First-principles data

| formula | measured | theory | shear modulus [GPa] | Young's modulus [GPa] | Poisson ratio | density [g/cm³] | hydrostatic bulk modulus [GPa] | universal anisotropy index |
|---|---|---|---|---|---|---|---|---|
| scheelite-type zirconium silicate | density 5.19 g/cm³ (scheelite type); ZrSiO4 (phase not stated): Poisson's ratio 0.25 (298 K); ZrSiO4 (zircon, I41/amd): shear modulus 98.5 GPa (293 K, resonant ultrasound spectroscopy), Young's modulus 230 GPa (298 K); ZrSiO4 (zircon, tetragonal, I41/amd): bulk modulus 230 GPa (earlier measurement) | DFT (r2SCAN) | 115 | 298 | 0.30 | 5.15 | 242 | 0.26 |